| Crystal | Symmetry | Case | Functional | Mean atomic volume [Å³/atom] | experiment |
|---|---|---|---|---|---|
| orthorhombic ordered GaP0.2As0.8 | #44 | +3% (001) biaxial strain | GFN1-xTB (tight binding) | 24 | - |
| trigonal Ta5Nb | #164 | - | DFT-PBEsol | 18 | - |
| Lu | P63/mmc | +1.5% uniaxial strain along [11-20] | DFT-PBEsol | 28 | unstrained Lu (P63/mmc): volume = 29.69 Å³/atom (diffraction) |
| HfPdFeGa | I-4m2 | - | PET-OMat-S (machine-learned potential) | 15 | - |
| TaW5Cr | Fmm2 | - | MACE-MPA-0 (machine-learned potential) | 16 | - |
| MoRuIrO6 | P3m1 | -3.6% biaxial strain in the (0001) plane | DFT-PBEsol | 10 | - |
| rock-salt ZnSe | - | at 4 GPa | rSCAN | 18 | ZnSe (F-43m) at ambient pressure: volume = 22.76 Å³/atom (diffraction) |
| trigonal ordered Cd0.625Hg0.375S | #156 | P3m1 ordering, 38% unlike pairs | BEEF-vdW | 27 | - |
| monoclinic PdAuCu3 | #15 | - | EAM (force field) | 14 | - |
| monoclinic Sc2Ge2S7 | #12 | - | DFT-r2SCAN | 23 | - |
| trigonal PbMn2Cl6 | #162 | uniaxial [0001] strain of +2% | DFT-PBEsol | 25 | - |
| orthorhombic Y2Ga4ScAlN8 | #38 | - | DFT-PBEsol | 13 | - |